Calculated properties

crystal  symmetry  method  result  measured
orthorhombic Zn2VO4  Imma  r2SCAN+U  theoretical E_g^dir 1.32 eV  -
alpha-gallium phosphate  P3_121  hybrid DFT (HSE06)  theoretical E_g^dir 6.80 eV; theoretical band gap including spin-orbit coupling 6.70 eV  band gap = 7.1 eV
Ca4ZnO5  R-3m  HSEsol  theoretical E_g^dir 5.11 eV; volumetric mass density 4.06 g/cm³; signed distance to the hull of all other phases (positive above) 55 meV atom⁻¹  -
monoclinic Sr4FeO6  C2/c  hybrid DFT (HSE06)  theoretical E_g^dir 1.93 eV  -
tetragonal Cd2TeSe  P-4m2  HSE06+D3  theoretical E_g^dir 1.42 eV; theoretical band gap including spin-orbit coupling 1.18 eV; volumetric mass density 5.87 g/cm³; signed distance to the hull of all other phases (positive above) 15 meV atom⁻¹  -
triclinic Li2FeW2O8  P-1  hybrid DFT (HSE06)  theoretical E_g^dir 2.49 eV; theoretical band gap including spin-orbit coupling 2.43 eV  -
monoclinic AgZnGaSe3  Cm  r2SCAN+rVV10  theoretical E_g^dir 0.60 eV  -
trigonal LiScTe2  P-3m1  hybrid DFT (HSE06)  theoretical E_g^dir 2.06 eV; theoretical band gap including spin-orbit coupling 0.86 eV  -
trigonal Ba2CaO3  P-3m1  hybrid DFT (HSE06)  theoretical E_g^dir 3.79 eV; theoretical band gap including spin-orbit coupling 3.63 eV  -
K3Au3Sb2  R-3m  hybrid DFT (HSE06)  theoretical E_g^dir 1.41 eV  -
rhombohedral ZnInPS  R3m  HSE06+D3  theoretical E_g^dir 1.77 eV; theoretical band gap including spin-orbit coupling 1.72 eV; volumetric mass density 4.54 g/cm³; signed distance to the hull of all other phases (positive above) 68 meV atom⁻¹  -
tetragonal Tl9SbTe6  I4  hybrid DFT (HSE06)  theoretical E_g^dir 0.94 eV; theoretical band gap including spin-orbit coupling 0.51 eV  -
Ga2AlAsTe3  P1  hybrid DFT (HSE06)  theoretical E_g^dir 1.75 eV  -
tetragonal SrCrHO2  P4/mmm  hybrid DFT (HSE06)  theoretical E_g^dir 2.69 eV; theoretical band gap including spin-orbit coupling 2.69 eV  -
tetragonal Ag2CdSiO4  I-4  hybrid DFT (HSE06)  theoretical E_g^dir 2.14 eV; theoretical band gap including spin-orbit coupling 1.55 eV; volumetric mass density 6.07 g/cm³; signed distance to the hull of all other phases (positive above) 34 meV atom⁻¹  -
SrV4O9  P4/n  hybrid DFT (HSE06)  theoretical E_g^dir 3.97 eV; theoretical band gap including spin-orbit coupling 3.96 eV  -
monoclinic Na2SnSe3  Cc  hybrid DFT (HSE06)  theoretical E_g^dir 2.10 eV; theoretical band gap including spin-orbit coupling 2.06 eV  -
weberite-type cadmium pyroantimonate  -  hybrid DFT (HSE06)  theoretical E_g^dir 2.53 eV; theoretical band gap including spin-orbit coupling 2.53 eV  -
monoclinic Au3F8  P2_1/c  hybrid DFT (HSE06)  theoretical E_g^dir 2.99 eV  -
monoclinic Ga8Te12Se3  C2/c  hybrid DFT (HSE06)  theoretical E_g^dir 1.19 eV; theoretical band gap including spin-orbit coupling 1.10 eV  -
rosiaite-type calcium metaantimonate  -  hybrid DFT (HSE06)  theoretical E_g^dir 5.10 eV; theoretical band gap including spin-orbit coupling 4.79 eV  band gap = 3.6 eV (layered structure)
triclinic Zr3SnO8  P-1  hybrid DFT (HSE06)  theoretical E_g^dir 4.92 eV; theoretical band gap including spin-orbit coupling 4.89 eV  -
monoclinic RbLaW2O8 (rubidium lanthanum tungstate)  C2/m  hybrid DFT (HSE06)  theoretical E_g^dir 5.22 eV; theoretical band gap including spin-orbit coupling 5.14 eV  -
hexagonal NaFeN  P6_3mc  hybrid DFT (HSE06)  theoretical E_g^dir 2.78 eV  -